Calculated properties

Formula	Symmetry	System	Functional	Remark	Total magnetic moment per atom [Bohr magnetons per atom]	measured
TiMo2ReS8	P3m1, No. 156	+1% (0001) biaxial strain	PBE+D3(BJ)	-	0.05	-
TiMnGa2	Cmmm	+2.25% biaxial strain in the (001) plane	PBEsol	-	0.60	-
MnFeTe2	-	nanosheet, in-plane uniaxial ε = +2%, ⊥ shortest lattice translation	PW91	-	0.95	-
rhodochrosite (manganese carbonate)	R-3c, No. 167	+2% biaxial strain in (10-10), no Poisson relaxation	PBEsol	-	0.00	-
MgMnSeTe	Pmm2, No. 25	-	LDA	not the ground state	1.25	-
CrFeAl2Ge2	P-4m2, No. 115	+3% (100) biaxial strain	PBEsol	-	0.50	-
Li4MgCr3O8	R-3m, No. 166	-	PBE+U	-	0.50	-
Ni3Pd	R-3m, No. 166	-	PBEsol	-	0.57	Ni0.75Pd0.25 (alloy, Fm-3m): saturation moment per atom 0.59 μB
L12 Fe3Pt	Pm-3m, No. 221	-	RPBE	-	2.17	saturation moment per atom 2.24 μB (Cu3Au type, 0 K, ordered state)
Fe5MnO8	F-43m	-	WC	-	0.64	Mn0.5Fe2.5O4 (alloy, spinel, Fd-3m): saturation moment per atom 0.643 μB
NbVN2	P4/mmm	-	r2SCAN	doubtful	0.41	-
nickel	-	-	PBE	-	0.64	saturation moment per atom 0.6 μB (fcc)